First-principles data

compound; symmetry; system; theory; remark; result; lab value
Ga5As2Sb3; No. 160; ε_[0001] = +1.5%, uniaxial; DFT-PBE; -; "E_strained − E_unstrained 1.726 meV per atom; uniaxial normal stress (compression negative) 1.395 GPa"; -
PtHfS4; -; sheet, +1.5% in-plane biaxial strain; HSE03; -; ionization potential (IP) 6.52 eV; -
W3MoS2Se6; -; sheet, +2% in-plane biaxial strain; r2SCAN+rVV10; doubtful; electron affinity (EA) 4.32 eV; -
Sc3InN4; Pm-3m; on the lattice of Sc3TiN4; DFT (LDA); -; lowest zone-centre optic mode frequency (negative when imaginary) 164.8 1/cm; -
NbTaLi2S6; No. 146; -; SevenNet-l3i5 (machine-learned potential); without LO-TO splitting; ω_max(Γ) 436 1/cm; -
YLuAl2O6; I-42m; -; DFT (r2SCAN); -; E_f -3.56 eV per atom; -
PdFeB; No. 8; -; MACE-MPA-0 (machine-learned potential); -; atomic volume 10.6 A^3/atom; -
zinc-blende AlP; F-43m; +0.8% biaxial strain in the (111) plane; WC; -; electron band mass 0.33 mₑ; -
B20 CoSi; -; under biaxial strain of -2% in the (001) plane; PET-MAD-S 1.6 (machine-learned potential); without LO-TO splitting; ω_max(Γ) 465 1/cm; unstrained CoSi (B20 cubic, P213): highest zone-centre phonon 423.4 cm⁻¹ (single crystal, 40 K, inelastic neutron scattering)
Al5Co3Ru2; No. 187; -; SevenNet-0 (machine-learned potential); without LO-TO splitting; ω_max(Γ) 386 1/cm; -
GaSbSe2Te; No. 160; -; PBE+D3(BJ); -; atomic volume 25.4 A^3/atom; -
NbSi5C6; No. 156; under biaxial strain of +1.6% in the (0001) plane; DFT-PBEsol; -; atomic volume 11.3 A^3/atom; -
PbRuS4; No. 65; at a pressure of 2.5 GPa; MACE-MPA-0 (machine-learned potential); -; atomic volume 22.0 A^3/atom; -
Al7Pt; No. 166; -; EAM (force field); doubtful: it relaxed to a cell whose proportions differ from the given one's by over 8%; "elastic stiffness coefficient c44 30.92 GPa; Poisson's ratio (Hill) 0.329; isotropic aggregate VP 5.154 km/s; transverse sound velocity vt of the polycrystalline aggregate 2.604 km/s; elastic Debye temperature θD 344.3 K"; -
W3Al2; No. 12; -; DFT-PBEsol; -; "ρ 13.14 g/cm3; mean nearest-neighbour distance 2.678 Å; a-axis lattice constant 13.03 Å; cell length b 4.366 Å; c-axis lattice parameter 2.718 Å; conventional unit-cell parameter β 98.13 deg"; -
WTe2; -; sheet; RPBE; -; ionization potential (IP) 4.60 eV; -
Ga8P3As5; P2; -0.75% uniaxial strain along [100]; CHGNet 0.3.0 (machine-learned potential); -; atomic volume 22.5 A^3/atom; -
AlN; F-43m; -; HSE06@PBE; -; calculated energy gap 4.64 eV; band gap 5.34 eV (zincblende)
Mg3Zn2O5; R-3m; -3% biaxial strain in the (0001) plane; DFT (r2SCAN); -; calculated Eg^dir 3.022 eV; -
hexagonal CdS; -; -; SCAN; -; atomic volume 25.3 A^3/atom; volume 25.12 Å³/atom (diffraction)
FeIrMg3O6; No. 167; -; DFT (r2SCAN); -; net spin moment 0.46 Bohr magnetons per atom; -
NiPt2CoSi4; No. 6; (001) plane strained biaxially by +4.5%, remaining dimensions unchanged; PET-OMat-S (machine-learned potential); -; "E_strained − E_unstrained 63.43 meV per atom; half-trace of the in-plane stress tensor (compression negative) 14.78 GPa"; -
CuCoMnF6; P-31c; -; PBE+U; -; atomic volume 12.3 A^3/atom; -
ZnMg2O3; No. 186; -; LAK; doubtful: it includes the strain energy of another functional's geometry; ΔE relative to the P3m1 ordered structure (17% unlike pairs) -1.257 meV per atom; -